Within SevenNet-l3i5 (machine-learned potential), CeAlGe (cerium aluminum germanide) (I4₁md, No. 109) (-1.5% axial strain in the [100] direction) is found to have a volume per atom of 22.2 Å³ per atom.
Within PBE+D3(BJ), Se (P3₁21, No. 152) (under biaxial strain of -2.4% in the (0001) plane) is found to have a volume per atom of 23.4 Å³ per atom. In experiments on unstrained Se (P3121), the volume is 27.26 Å³/atom (diffraction).
Within DFT (PBE), LaTaO₄ (lanthanum tantalum oxide) (P2/c, No. 13) is found to have a volume per atom of 14.0 Å³ per atom. As measured, LaTaO4 (Cmc21) has a volume of 13.70 Å³/atom (diffraction).
Within r2SCAN meta-GGA, Heusler Rh₂CuSn (Fm-3m, No. 225) (under biaxial strain of +2.4% in the (001) plane) is found to have a volume per atom of 14.9 Å³ per atom. In experiments on unstrained Rh2CuSn (Fm-3m), the volume is 14.51 Å³/atom (diffraction).
ZnSiN₂ (R3m, No. 160) was studied in DFT (PBE), where its volume per atom equals 10.8 Å³ per atom.
Ga2Al3P2As3 (Cm) (+3.6% biaxial strain in the (001) plane) was studied in GFN1-xTB (tight binding), where its volume per atom equals 22.9 Å³ per atom.
InAlB2N4 (P3m1) was studied in r2SCAN meta-GGA, where its volume per atom equals 9.3 Å³ per atom.
HfWTi₃C₅ (hafnium tungsten titanium carbide) (R3m, No. 160) (under biaxial strain of -1% in the (0001) plane) was studied in DFT (PBE), where its volume per atom equals 10.5 Å³ per atom.
ordered Mg₀.₂₅Cd₀.₅Zn₀.₂₅O (Cm, No. 8) (pressure: 20 GPa) was studied in PET-OMAD-S (machine-learned potential), where its volume per atom equals 10.1 Å³ per atom.
Within PET-OMAD-S (machine-learned potential), chalcopyrite-type NaPN₂ (under biaxial strain of -1.6% in the (001) plane) is found to have a volume per atom of 10.7 Å³ per atom. In the lab, unstrained NaPN2 (I-42d) shows a volume of 10.78 Å³/atom (diffraction).
Pt3Cd3Sn2 (Pm) (-2% biaxial strain in the (001) plane) was studied in MACE-MPA-0 (machine-learned potential), where its volume per atom equals 20.4 Å³ per atom.
Within PET-OMat-S+D3(BJ) (machine-learned potential), BaNb₂V₂O₁₁ (barium niobium vanadium oxide) (R-3m, No. 166) is found to have a volume per atom of 16.2 Å³ per atom.
Within MEAM (force field), Fe2Ni (P-3m1) is found to have a volume per atom of 11.6 Å³ per atom.
MoW3S6Se2 (Cm) (+1.6% uniaxial strain along [001]) was studied in PBE+D3(BJ), where its volume per atom equals 18.1 Å³ per atom.
Within DFT (PBE), Ga₂SbB₃N₆ (P3m1, No. 156) is found to have a volume per atom of 9.5 Å³ per atom.
MnCo₃ intermetallic (P4/mmm, No. 123) was studied in MEAM (force field), where its volume per atom equals 11.2 Å³ per atom.